DFT results

NaPdO$_6$Br [P312] | GW (G₀W₀@HSE06) | calculated E$_g$^dir 4.070 eV
BaTiF$_6$ [R-3m], -1.2% axial strain in the [11-20] direction | evGW@r²SCAN | calculated E$_g$^dir 10.93 eV
Ca$_2$Sn$_4$SeS$_5$ [Cmmm] | DFT (PBEsol) | volume per atom 24 Å³/atom
VGa [Cmcm], under biaxial strain of +1.5% in the (001) plane | hybrid DFT (HSE06) | volume per atom 14 Å³/atom
Zr$_2$CuZn [P4/mmm] | DFT (PBEsol) | second-order elastic constant C$_{13}$ 113.7 GPa | second-order elastic constant C$_{33}$ 139.9 GPa | second-order elastic constant C$_{44}$ 47.09 GPa | VRH Poisson's ratio 0.387 | longitudinal sound speed in the polycrystalline material 4.664 km s⁻¹ | transverse elastic wave velocity in the polycrystal 2.006 km s⁻¹
CrB-type SrSi | LAK (remark: doubtful: it includes the strain energy of another functional's geometry) | formation enthalpy -0.5 eV/atom [experiment: formation enthalpy -103.4 kJ/mol (powder, 298 K, Knudsen effusion mass spectrometry and weight loss)]
half-Heusler YNiBi [F-43m], pressurized to 2 GPa | GW (G₀W₀@PBE) (remark: doubtful: the step to a band edge, which was taken from another method's bands, may not hold here) | calculated energy band gap 0.7 eV
CsRb$_2$SbF$_6$ [R3] | DFT (PBEsol) | average electron effective mass 2.02 m₀
Nb2GaC MAX phase [P63/mmc], +0.75% biaxial strain in the (0001) plane | HISS | average DOS within approximately ±0.2 eV of the Fermi level 0.336 states/eV per atom | strain energy E$_s$ 1.714 meV/atom | average in-plane stress (σ$_{xx}$ + σ$_{yy}$)/2 (tensile > 0) 2.114 GPa
Ba$_3$NiO$_4$ [R-3c], -1.2% axial strain in the [11-20] direction | HSEsol | maximum local spin moment 1.476 μB | strain energy E$_s$ 0.928 meV/atom | uniaxial stress (+ tensile, − compressive) -1.428 GPa
BaYB$_2$O$_6$ [R-3] | hybrid DFT (HSE06) | formation enthalpy -2.7 eV/atom
CsRbK$_2$I$_4$ [P2/m] | DFT (PBEsol) | volume per atom 47 Å³/atom